First-principles data

When alpha-MoTe2 (+2% equibiaxial strain in (0001)) is calculated with rev-vdW-DF2, the cell volume per atom is 26.1 Å³/atom. Measurements on unstrained MoTe2 (P63/mmc) find a volume of 24.96 Å³/atom (diffraction).
We ran optB88-vdW on scheelite-type WSrO4 (+1.2% [001] uniaxial strain) and found that its hole effective mass (harmonic mean over directions) is 2.440 m_0.